{"formula": "Sc(OH)2Br", "sg": "C2/c", "xc": "r²SCAN+rVV10", "volume [Å³ per atom]": 14.7}
{"formula": "CuMgMn3Ti3O12", "sg": "P1", "xc": "r²SCAN", "volume [Å³ per atom]": 10.3}
{"formula": "orthorhombic ScFe6Ga6", "sg": "Immm", "lab value": "volume 13.99 Å³/atom (diffraction)", "xc": "r²SCAN", "volume [Å³ per atom]": 14.0}
{"formula": "cubic Rb2SnH6", "sg": "Fm-3m", "xc": "r²SCAN", "volume [Å³ per atom]": 17.4}
{"formula": "tetragonal Ca3MgSe4", "sg": "P4/mmm", "xc": "r²SCAN+rVV10", "volume [Å³ per atom]": 24.5}
{"formula": "monoclinic Li2TiSiO5", "sg": "C2/c", "xc": "r²SCAN", "volume [Å³ per atom]": 10.3}
{"formula": "Tl3AlF6", "sg": "C2/m", "xc": "PBE0", "volume [Å³ per atom]": 18.0}
{"formula": "KNaMn2O4", "sg": "P21/m", "xc": "r²SCAN+U+rVV10", "volume [Å³ per atom]": 12.3}
{"formula": "tetragonal TaMnNi2", "sg": "I4/mmm", "xc": "GGA-PBE", "volume [Å³ per atom]": 12.8}
{"formula": "rhombohedral MgSiF6", "sg": "R-3", "xc": "r²SCAN+rVV10", "volume [Å³ per atom]": 12.0}
{"formula": "monoclinic Cs5AuSn4", "sg": "Cm", "xc": "r²SCAN", "volume [Å³ per atom]": 54.0}
{"formula": "monoclinic CoFeCl5", "sg": "C2/m", "xc": "r²SCAN+U", "volume [Å³ per atom]": 23.6}